{"compound": "MoS2Se2W", "space_group": "R3m", "system": "at 3 GPa", "method": "GW (G0W0@PBEsol)", "calculated minimum direct band gap [eV]": 2.045, "measured": "MoS2Se2W (alloy, P63/mmc): optical gap 1.74 eV (nanostructure, UV-Vis absorbance)"}
{"compound": "L12 AgPt3", "space_group": "Pm-3m", "method": "r²SCAN", "remark": "without LO-TO splitting", "top zone-centre optical mode [cm-1]": 198}
{"compound": "AlGaNP", "space_group": "P3m1", "system": "-2% biaxial strain in the (0001) plane", "method": "PET-OMat-S+D3(BJ) (machine-learned potential)", "average volume per atom [Å3/atom]": 14.5}
{"compound": "calcium difluoride (CaF2)", "space_group": "Pmc21", "method": "PBE+D3(BJ)", "average volume per atom [Å3/atom]": 14.1, "measured": "CaF2 (Fm-3m): volume 13.59 Å³/atom (298 K, diffraction)"}